Simulation summary

BaSrScO4 (I4mm); DFT (r2SCAN); cell volume per atom: 16 Å³ per atom
PbUF6 (Fm-3m); r2SCAN+U; cell volume per atom: 25 Å³ per atom
Pd5Cu2Al (Pbam); DFT (r2SCAN); cell volume per atom: 14 Å³ per atom
C6H4ClN3O5 (P21/c); r2SCAN+rVV10; cell volume per atom: 11 Å³ per atom; vs lab value: volume = 12.00 Å³/atom (293 K, diffraction)
La2TiRh3Ge4 (P-4m2); DFT (r2SCAN); cell volume per atom: 19 Å³ per atom
Sr2FeRhO6 (Fm-3m); r2SCAN+U; cell volume per atom: 12 Å³ per atom
Tl3Bi2NpS6 (C2/m); r2SCAN+rVV10; cell volume per atom: 27 Å³ per atom
Fe2TcBr8 (C2/m); r2SCAN+U+rVV10; cell volume per atom: 29 Å³ per atom
La2Ag3In5 (Cmc21); DFT (r2SCAN); cell volume per atom: 24 Å³ per atom
NbMnAl2 (P4/mmm); DFT (r2SCAN); cell volume per atom: 16 Å³ per atom
MgUF6 (Fm-3m); r2SCAN+U; cell volume per atom: 18 Å³ per atom
BaSrNiF6 (P-31c); r2SCAN+U; cell volume per atom: 18 Å³ per atom